AlAuSb4O12 (No. 10), -1.6% biaxial strain in the (010) plane by PET-MAD-S 1.6 (machine-learned potential) => volume per atom 12 Å3/atom
HCrO2 (Pnma) by r2SCAN meta-GGA => volume per atom 8 Å3/atom [measured: HCrO2 (Pmn21): volume = 7.82 Å³/atom (diffraction)]
Zn3MgO4 (No. 38), -1.2% uniaxial strain along [010] by PET-MAD-S 1.6+D3(BJ) (machine-learned potential) => volume per atom 12 Å3/atom
fluorite-type tin dioxide by DFT-LDA => volume per atom 11 Å3/atom [measured: SnO2 (P42/mnm): volume = 11.92 Å³/atom (diffraction)]
ZnPt5As (No. 123) by MACE-MPA-0 (machine-learned potential) => volume per atom 16 Å3/atom
SiGe (No. 156), +3% biaxial strain in the (11-20) plane by MACE-MPA-0 (machine-learned potential) => volume per atom 23 Å3/atom
alpha-cristobalite-like CO2 (P41212) by CHGNet 0.3.0 (machine-learned potential) => volume per atom 8 Å3/atom [measured: CO2 (Pa-3): volume = 14.82 Å³/atom (150 K, diffraction)]
Ge3Si (No. 12), +2% uniaxial strain along [001] by r2SCAN meta-GGA => volume per atom 22 Å3/atom
antimony telluride (No. 166) by revPBE+D3 => volume per atom 34 Å3/atom [measured: volume = 31.24 Å³/atom (diffraction)]
Ni2PtFe (No. 166) by PET-OMat-S (machine-learned potential) => volume per atom 13 Å3/atom
HfTiBa2O6 (No. 225), at 8 GPa by DFT (PBEsol) => volume per atom 13 Å3/atom
Ga3InAl2N6 (No. 157) by DFT (PBEsol) => volume per atom 12 Å3/atom
GaB5As6 (Pmm2) by DFT (PBEsol) => volume per atom 15 Å3/atom
CdZn2O3 (P3m1) by DFT (PBE) => volume per atom 14 Å3/atom
AlCuCoRu (No. 216) by DFT (PBE) => volume per atom 13 Å3/atom
BeCd2ZnSe4 (Pm), -0.75% biaxial strain in the (100) plane by DFT (PBE) => volume per atom 24 Å3/atom
CoPdSe2 (No. 166), +1.2% biaxial strain in the (0001) plane by PET-OMat-S (machine-learned potential) => volume per atom 19 Å3/atom
SnHgPb3S5 (No. 107), at 4 GPa by vdW-DF-cx => volume per atom 24 Å3/atom
TaSiC2 (No. 160) by r2SCAN meta-GGA => volume per atom 12 Å3/atom
simple cubic arsenic by BLYP => volume per atom 23 Å3/atom [measured: As (R-3m): volume = 21.33 Å³/atom (78 K, diffraction)]
CuNb (No. 166) by MACE-MPA-0 (machine-learned potential) => volume per atom 16 Å3/atom
W2S3Te (No. 44), +0.5% uniaxial strain along [100] by rev-vdW-DF2 => volume per atom 20 Å3/atom
TiHf3N4 (No. 11), -1.2% biaxial strain in the (100) plane by DFT (PBEsol) => volume per atom 11 Å3/atom
PtAg3 (No. 221), +0.75% biaxial strain in the (001) plane by EAM (force field) => volume per atom 16 Å3/atom
Ba2TiRuO6 (Fm-3m) by DFT (PBEsol) => volume per atom 13 Å3/atom
Cu5Mo2Ti3 (No. 156), at 10 GPa by r2SCAN meta-GGA => volume per atom 13 Å3/atom
Pt2GeSi (No. 26), -1% biaxial strain in the (001) plane by DFT (PBE) => volume per atom 16 Å3/atom
CuIn2 (Fm-3m) by PET-OMat-S (machine-learned potential) => volume per atom 22 Å3/atom
Mo2S3Se (No. 156), -1% uniaxial strain along [0001] by PET-MAD-S 1.6+D3(BJ) (machine-learned potential) => volume per atom 18 Å3/atom
NiCo3SiGe (No. 6), +3% biaxial strain in the (010) plane by DFT (PBE) => volume per atom 12 Å3/atom
Pb2Zn (No. 140) by DFT (PBE) => volume per atom 26 Å3/atom
SnPbCu2Te4 (No. 82) by PET-OMAD-S (machine-learned potential) => volume per atom 32 Å3/atom